PtAu [P6₃/mmc, no. 194]; HISS; near-Fermi-level density of states (DOS, window half-width ≈ 0.2 eV): 0.364 states/eV per atom; Fermi-surface average of v_F: 9.826 10⁵ m/s
V₂WGe₂Si₄ [C222, no. 21]; r2SCAN; near-Fermi-level density of states (DOS, window half-width ≈ 0.2 eV): 0.400 states/eV per atom
FeRhCoSi [F-43m], +2% uniaxial strain along [001]; r2SCAN+rVV10; near-Fermi-level density of states (DOS, window half-width ≈ 0.2 eV): 0.619 states/eV per atom; Fermi-surface average of v_F: 3.700 10⁵ m/s; spin polarisation near the Fermi level: -49.67 %; largest single-site spin moment (m_max): 3.255 Bohr magnetons; elastic strain energy: 1.617 meV per atom; tension-positive uniaxial stress: 2.335 GPa
TaPt₃ [Pm3̄m, no. 221]; r2SCAN; near-Fermi-level density of states (DOS, window half-width ≈ 0.2 eV): 1.218 states/eV per atom; Fermi-surface average of v_F: 2.633 10⁵ m/s
YAu₄CuGa₂ [P4/mmm, no. 123]; PBEsol; near-Fermi-level density of states (DOS, window half-width ≈ 0.2 eV): 0.378 states/eV per atom
C54 titanium disilicide [Fddd, no. 70], under biaxial strain of -1.6% in the (100) plane; mBEEF; near-Fermi-level density of states (DOS, window half-width ≈ 0.2 eV): 0.332 states/eV per atom
SRO (SrRuO₃) [I4/mcm, no. 140], +1% equibiaxial strain in (110), other strain components zero; WC; near-Fermi-level density of states (DOS, window half-width ≈ 0.2 eV): 0.515 states/eV per atom; spin polarisation near the Fermi level: -16.57 %; largest single-site spin moment (m_max): 1.089 Bohr magnetons [measured: unstrained SrRuO3 (Pnma): ordered moment 1.4 μB (for Ru, neutron powder diffraction)]
V₃MoN₄ [P6̄m2, no. 187]; SOGGA11; near-Fermi-level density of states (DOS, window half-width ≈ 0.2 eV): 0.345 states/eV per atom
PtNiAl₂ [Fm3̄m, no. 225]; PBEsol; near-Fermi-level density of states (DOS, window half-width ≈ 0.2 eV): 0.389 states/eV per atom; Fermi-surface average of v_F: 7.933 10⁵ m/s; G_VRH: 47.93 GPa; E_VRH: 132.5 GPa; C11: 206.2 GPa; C12: 178.1 GPa
Y₂AgCu [P4/mmm, no. 123]; r2SCAN; near-Fermi-level density of states (DOS, window half-width ≈ 0.2 eV): 0.579 states/eV per atom; Fermi-surface average of v_F: 5.838 10⁵ m/s; ħω_p (directional average): 5.123 eV; intraband plasma energy for polarisation parallel to the basal plane: 5.109 eV; bare c-axis plasma frequency ω_p,c: 5.149 eV; orientationally averaged ρλ figure of merit: 12.21 10⁻¹⁶ Ω m²
W₃Rh₅ [Amm2, no. 38], pressurized to 6 GPa; r2SCAN+SOC; near-Fermi-level density of states (DOS, window half-width ≈ 0.2 eV): 0.742 states/eV per atom
YTiAl4 [F-43m]; r2SCAN; near-Fermi-level density of states (DOS, window half-width ≈ 0.2 eV): 0.447 states/eV per atom; ħω_p (directional average): 2.662 eV; orientationally averaged ρλ figure of merit: 25.71 10⁻¹⁶ Ω m²
GaGe [Cm]; r2SCAN; near-Fermi-level density of states (DOS, window half-width ≈ 0.2 eV): 0.221 states/eV per atom; Fermi-surface average of v_F: 10.18 10⁵ m/s
La₂Cd₄Zn₂GaSn [C222, no. 21], in the La₂Au₄Zn₂GaSn lattice; PBEsol; near-Fermi-level density of states (DOS, window half-width ≈ 0.2 eV): 0.370 states/eV per atom
Pd2CuSn4 [R-3m], +1.6% biaxial strain in the (10-10) plane; LDA; near-Fermi-level density of states (DOS, window half-width ≈ 0.2 eV): 0.371 states/eV per atom; elastic strain energy: 3.792 meV per atom; ⟨σ_∥⟩ (tension positive): 1.836 GPa
B19 TiPt [Pmma]; PBEsol; near-Fermi-level density of states (DOS, window half-width ≈ 0.2 eV): 0.983 states/eV per atom; Fermi-surface average of v_F: 3.428 10⁵ m/s
vanadium dioxide (VO₂) [P6₃mc, no. 186]; r2SCAN+D3(BJ); near-Fermi-level density of states (DOS, window half-width ≈ 0.2 eV): 0.549 states/eV per atom; spin polarisation near the Fermi level: 100 %; largest single-site spin moment (m_max): 0.904 Bohr magnetons
MgCoGe [P4/nmm, no. 129], under biaxial strain of +0.75% in the (001) plane; HSE06; near-Fermi-level density of states (DOS, window half-width ≈ 0.2 eV): 0.306 states/eV per atom; elastic strain energy: 1.191 meV per atom; ⟨σ_∥⟩ (tension positive): 1.640 GPa
MoIr3 [P63/mmc], +1.5% biaxial strain in the (0001) plane; r2SCAN; near-Fermi-level density of states (DOS, window half-width ≈ 0.2 eV): 0.597 states/eV per atom; elastic strain energy: 13.39 meV per atom; ⟨σ_∥⟩ (tension positive): 9.803 GPa
HfRhPtZn [I4̄m2, no. 119]; r2SCAN+SOC; near-Fermi-level density of states (DOS, window half-width ≈ 0.2 eV): 0.273 states/eV per atom; Fermi-surface average of v_F: 7.546 10⁵ m/s
Lu₂N [R3̄m, no. 166], in the Sc₂N lattice; rVV10; near-Fermi-level density of states (DOS, window half-width ≈ 0.2 eV): 0.550 states/eV per atom; Fermi-surface average of v_F: 4.131 10⁵ m/s
L21 MnCo₂Al; HISS (remark: doubtful: the average over energy may be far from the value at the Fermi level itself, and can even change the other way); near-Fermi-level density of states (DOS, window half-width ≈ 0.2 eV): 0.236 states/eV per atom
Sr₂CaAl [P4mm, no. 99]; r2SCAN+SOC; near-Fermi-level density of states (DOS, window half-width ≈ 0.2 eV): 0.868 states/eV per atom
YScNi₂Al₄ [Amm2, no. 38]; PBEsol; near-Fermi-level density of states (DOS, window half-width ≈ 0.2 eV): 0.488 states/eV per atom; G_VRH: 63.28 GPa; E_VRH: 158.1 GPa; ν_H: 0.249; v_L (polycrystal): 6.461 km s⁻¹; transverse acoustic velocity v_T in polycrystalline form: 3.735 km s⁻¹